First-principles data

## B20 FeGe [P213]
revPBE+D3 results
formation energy: -0.24 eV/atom

## orthorhombic LiBH<sub>4</sub>
HSE06+D3 results
volume: 7.8 Å³/atom

## NaBa<sub>4</sub>Sb<sub>3</sub>O<sub>12</sub> [Im-3m, no. 229]
HSE06, corrected for spin-orbit coupling results
formation energy: -2.17 eV/atom

## Mo<sub>5</sub>Ge<sub>3</sub> [P6<sub>3</sub>/mcm, no. 193]
HSE results
volume: 15.1 Å³/atom

## HoIr [Pm-3m, no. 221]
HSE06+D3 results
remark: in its own antiferromagnetic order; 4f moments left out
magnetic moment: 0.00 μB/atom

## beta-NbPt<sub>3</sub>
r²SCANh results
formation energy: -0.78 eV/atom

## rhombohedral Bi<sub>2</sub>Te<sub>3</sub> [R-3m, no. 166]
LAK results
isotropic shear modulus: 12.6 GPa
isotropic Young's modulus: 31.7 GPa
isotropic Poisson's ratio: 0.254
elastic constant C11: 56.7 GPa
elastic constant C12: 15.5 GPa
elastic constant C13: 12.3 GPa
measured: shear modulus 18 GPa (polycrystal, 300 K, resonant ultrasound), Young's modulus 32 GPa, C11 68.47 GPa (single crystal, 300 K), C12 21.77 GPa (single crystal, 300 K), C13 27.04 GPa (single crystal, 300 K)

## LiClO<sub>4</sub> [Pnma, no. 62]
SCAN results
formation energy: -0.65 eV/atom
measured: formation enthalpy -381 kJ/mol, or -0.6581 eV/atom (298.15 K)

## beryllonite (BeNaO4P) [P21/c, monoclinic]
BLYP results
lattice constant a: 8.295 Å
lattice constant b: 7.961 Å
lattice constant c: 16.660 Å
cell angle β: 119.75 degrees

## C15 ZrCr<sub>2</sub> [Fd-3m, no. 227]
rVV10 results
spin moment of Cr: 0.00 μB

## Pt [Fm-3m]
vdW-DF3-opt2 results
elastic constant C33: 326 GPa
elastic constant C44: 64.1 GPa
elastic constant C66: 64.1 GPa
measured: C44 77 GPa (fcc)

## zinc blende GaP
PBE+D3 results
highest phonon at Γ with LO-TO splitting: 392 cm⁻¹
LO phonon at Γ: 392 cm⁻¹
measured: zone-centre LO phonon 403 cm⁻¹ (approximate, 430 nm particles with bulk-like spectrum, Raman scattering)